DFT results

## C40 tantalum disilicide
r2SCAN+rVV10 results
bulk modulus: 199 GPa
measured: bulk modulus 192.5 GPa (295 K, resonant ultrasound spectroscopy)

## Ca2In in #62
DFT (r2SCAN) results
magnetic moment per atom: 0.00 μB/atom

## Li4PdPt in P6/mmm
DFT (PBEsol) results
magnetic moment per atom: 0.00 μB/atom

## trilithium tantalate (Li3TaO4) in #13
hybrid DFT (HSE06) results
computed band gap: 6.23 eV
measured: Li3TaO4 (alloy, Fm-3m): band gap 4.65 eV

## Al6WO12 in #148
DFT (r2SCAN) results
cell volume per atom: 8.9 Å^3/atom

## ZnTiWO6 in P3
hybrid DFT (HSE06) results
cell volume per atom: 11.1 Å^3/atom

## stannic selenide (SnSe2) in #166, carriers: electrons
a model fitted to full electron-phonon transport (PBEsol, on bands fitted to HSE06's) results
optimized power factor S²σ for electron doping (directional mean, model calibrated on full matrix elements): 11 μW/(cm K²)

## K2CoPt2S4 in #12
HSE06 with independent particles, at long wavelengths results
static birefringence Δn (HSE06, IPA): 0.269
static refractive index (HSE06, independent-particle approximation): 2.40

## LaAlN2 in #152
hybrid DFT (HSE06) results
computed band gap: 3.63 eV

## ZnBeSe2 in #115, temperature: 300
DFT (r2SCAN) results
lattice contribution to the c-axis thermal conductivity at 300 K from Boltzmann transport theory at the r2SCAN level: 18.10 W/(m·K)

## Zr2ZnO in #194
DFT (r2SCAN) results
shear modulus: 72 GPa
Young's modulus E: 184 GPa

## Sm2GeO5 in #62
hybrid DFT (HSE06) results
remark: 4f levels left out
computed band gap: 5.21 eV

## Cr3SiB4 in #47
DFT (r2SCAN) results
largest site-resolved magnetic moment: 1.62 μ_B
magnetisation μ_0M: 0.00 T
magnitude of the spin polarization at the Fermi level: 0.00 %
energetic preference for ferromagnetism over the lowest-lying alternative ordering: -45 meV per magnetic atom

## Al5RhTe3O18 in #35, temperature: 300
Boltzmann equation in r2SCAN results
ratio of largest to smallest principal lattice thermal conductivity at 300 K from the phonon Boltzmann equation at the r²SCAN level: 1.18
r2SCAN Boltzmann-equation mean phonon linewidth relative to frequency at 300 K: 0.65 %

## trifluoramine (NF3) in #147
rev-vdW-DF2 results
magnetic moment per atom: 0.00 μB/atom

## Be2GeS4 in #31
DFT (r2SCAN) results
magnetic moment per atom: 0.00 μB/atom

## Li3Sc4Ni4Zn3Sb7 in Imm2, gap: HSE06, wavelength: 193, thickness: 500
r2SCAN with independent particles and HSE06's gap results
spread of the absorption onset energy E_onset between polarisations: 0.18 eV
α at λ = 193 nm: 156.70 per μm
maximum theoretical power conversion efficiency (PCE) of a solar absorber layer 500 nm thick: 1.5 %
independent-particle electronic dielectric constant: 16.97

## ZrAg2 in #191, (0001)-oriented surface
DFT (r2SCAN) results
surface energy γ: 1.44 J/m²

## Sb3Te2 in #166
r2SCAN+rVV10 results
mass density: 6.60 g/cm³
decomposition energy (negative if stable): 36 meV per atom
cohesive energy of the solid: 2.73 eV atom⁻¹
density of states at the Fermi energy: 0.54 per eV per atom

## Ac2O3 in Cmcm
DFT (r2SCAN) results
mass density: 9.06 g/cm³
decomposition energy (negative if stable): 9 meV per atom
cohesive energy of the solid: 6.70 eV atom⁻¹
measured: Ac2O3 (P-3m1): density 9.19 g/cm³ (printed as specific gravity)

## SrCu10O6 in #41
r2SCAN+U results
mass density: 5.67 g/cm³
decomposition energy (negative if stable): 27 meV per atom

## Sc5Ta2B13 in Cmcm, (131) surface
DFT (r2SCAN) results
work function φ: 3.82 eV

## Ag3CuSi2Te6 in P1, temperature: 300, bands: hse06, carriers: holes, doping: 19
AMSET without the carriers' screening of phonons (r2SCAN's bands fitted to HSE06's, with spin-orbit coupling) results
AMSET-predicted Seebeck coefficient α at n_h = 10¹⁹ cm⁻³ and T = 300 K: 202 μV K⁻¹
p-type PF_max (AMSET, 300 K): 9.0 μW/(cm K²)
peak thermoelectric power factor (PF) for holes along the most favorable axis calculated with AMSET at 300 K: 15.2 μW/(cm K²)
AMSET peak σS² along the most favorable axis divided by σS² along the least favorable axis at equal p-type doping and 300 K: 3.6
p-type zT_max at 300 K for an assumed κ_lat: 0.23

## Mg2Au in #129
DFT (r2SCAN) results
computed band gap: 0.00 eV